Calculated properties

M08-SO run on Nb₂SrBa₃O₉ [P-3m1, no. 164], (0001) plane strained biaxially by +1.2% finished: calculated electronic band gap = 7.30 eV
PET-OMAD-S (machine-learned potential) run on GaW₂C [R3m, no. 160], (0001) plane strained biaxially by -1.2% finished: frequency of the lowest Γ-point optical mode (negative values denote imaginary frequencies) = 89.26 cm^-1
MACE-MPA-0+D3(BJ) (machine-learned potential) run on AgNCO [Cmcm], +1.6% biaxial strain in the (010) plane, other dimensions held finished: E_strain = 1.212 meV per atom, average in-plane normal stress (+ tensile, − compressive) = 0.743 GPa
PET-MAD-S 1.6 (machine-learned potential) run on MgCdZnTeSe2 [C2] finished: bulk modulus B = 47 GPa
r²SCAN+SOC run on Nb₅TaS₆ [P-31m, no. 162], (0001) plane strained biaxially by +2% (remark: doubtful) finished: E_strain = 10.90 meV per atom
DFT-HSE06 run on MoW₄Nb [C2/m, no. 12], under 2 GPa finished: mean atomic volume = 15.9 A^3/atom
BEEF-vdW run on Pd₈V₃Nb [C2/m, no. 12] finished: heat of formation = -0.26 eV per atom
DFT-PBEsol run on In4AsSb3 [Pmm2], +1% biaxial strain in the (001) plane finished: E_strain = 1.140 meV per atom, average in-plane normal stress (+ tensile, − compressive) = 0.522 GPa
DFT-r2SCAN run on gold(III) phosphate [C2/c, no. 15] finished: mean atomic volume = 14.1 A^3/atom
optB88-vdW run on Zr4SeS3 [I4mm] (remark: doubtful: it includes the strain energy of another functional's geometry) finished: ΔH_mix relative to ZrS (P4/nmm) and ZrSe (P4/nmm) = 18.29 meV per atom
DFT (LDA) run on SnIn₂AgAu₂ [P-4m2, no. 115], (001) plane strained biaxially by -2.25% finished: density of electronic states g(E) within roughly 0.2 eV on either side of the Fermi level = 0.330 states/eV per atom
r²SCAN+rVV10 run on W4SeTe7 [Cm] finished: mean atomic volume = 25.1 A^3/atom
HISS run on GdCo3B2 [P6/mmm] finished: calculated electronic band gap = 0.00 eV
DFT-PBEsol run on copper(I) tetracyanoborate [P-43m, no. 215], (001) plane strained biaxially by -0.8% finished: εs = 3.4
DFT (LDA) run on Al₂CuCo₃ [P4mm, no. 99], (001) plane strained biaxially by +3% finished: magnetization M = 0.38 μ_B/atom
DFT-r2SCAN run on gallium(III) arsenate [I4₁/amd, no. 141] finished: mean atomic volume = 10.3 A^3/atom; vs experiment: GaAsO4 (P3121): volume 13.61 Å³/atom (173 K, diffraction)